Simulation summary

When P4SO6 (space group P21/c, No. 14) (external pressure of 3 GPa) is calculated with HSE06+D3(BJ), the calculated band gap is 3.81 eV.

We ran hybrid DFT (HSE06) on YRu3B2 (space group P6/mmm) and found that its calculated band gap is 0.00 eV. Measurements on YRu3B2 (P6/mmm) find a band gap of 0 eV (a metal, no gap).